First-principles data

Calculations on TaPd2 (Cmcm, No. 63) with HSE06 (remark: doubtful) yield a volume of 15.7 Å3/atom. When TaPd2 (Immm) is measured, the volume is 15.36 Å³/atom (diffraction). With PBEsol, we obtain for LuAuO (P4/nmm, No. 129) a shear modulus (VRH average) of 34.06 GPa, a polycrystalline Young's modulus (Hill) of 92.02 GPa, a stiffness matrix element C11 of 158.7 GPa, a stiffness matrix element C12 of 90.79 GPa, a stiffness matrix element C13 of 72.45 GPa and a stiffness matrix element C33 of 140.9 GPa. With SG4, we obtain for ordered Cd0.25Hg0.25Zn0.5S (P-42m, No. 111) a hole effective mass m_h* harmonically averaged over directions of 0.259 m0. Calculations on W8AlC3 (P422, No. 89) with MS2 yield a DOS within ~0.4 eV of E_F of 0.506 states/eV per atom. Calculations on β-tungsten diphosphide (+1% biaxial strain in the (100) plane) with MS2 yield a DOS within ~0.2 eV of E_F of 0.173 states/eV per atom. Calculations on Sc2GaN3 (I4/mmm, No. 139) (at 9 GPa) with PBEsol yield a wavenumber of the lowest-lying optical phonon at the Brillouin zone centre (negative if imaginary) of 110.5 cm-1, an orientation-averaged phonon thermal conductivity at 300 K of 8.368 W m⁻¹ K⁻¹, an in-plane (⊥ c) lattice thermal conductivity at 300 K of 10.61 W m⁻¹ K⁻¹, a κ_ph ∥ c at 300 K of 3.875 W m⁻¹ K⁻¹ and an average κ_L at 300 K (isotopically pure) of 8.378 W m⁻¹ K⁻¹. Calculations on Al3PBi2 (P3m1, No. 156) with r2SCAN (remark: without LO-TO splitting) yield an ω_max(Γ) of 418 cm-1. With PBEsol, we obtain for BaZrP2 (R-3m, No. 166) a stiffness matrix element C13 of 56.33 GPa, a stiffness matrix element C33 of 153.3 GPa, a stiffness matrix element C44 of 62.95 GPa, a Poisson's ratio (Voigt–Reuss–Hill average) of 0.256, a polycrystalline longitudinal sound velocity of 5.190 km s⁻¹ and a transverse sound velocity v_t of the polycrystalline aggregate of 2.972 km s⁻¹. Calculations on ZnMoN2 (P63/mmc, No. 194) with HSE06 yield a calculated smallest direct gap of 2.384 eV. With r2SCAN, we obtain for Ta3WCo2 (Fmm2) (+1.5% biaxial strain in the (001) plane, other dimensions held) a ⟨d_NN⟩ of 2.564 angstrom, a shortest W–X distance (X in the first shell) of 2.618 angstrom and a maximum distance from W to its first-shell neighbors of 3.269 angstrom. With PBEsol, we obtain for ScGa3Al2 (P-3m1, No. 164) (on the lattice of YGa3Al2) (remark: doubtful) an intraband plasma frequency ω_p (isotropic average) of 4.268 eV, an intraband plasma frequency ω_p (E ∥ ab) of 4.723 eV, a (ρλ)_avg over directions of 24.08 10⁻¹⁶ Ω m² and a ρ_0 × λ (∥ c) of 34.13 10⁻¹⁶ Ω m². With SOGGA, we obtain for CuAlGe2O6 (R3, No. 146) (at 8 GPa) a calculated energy gap of 0.17 eV.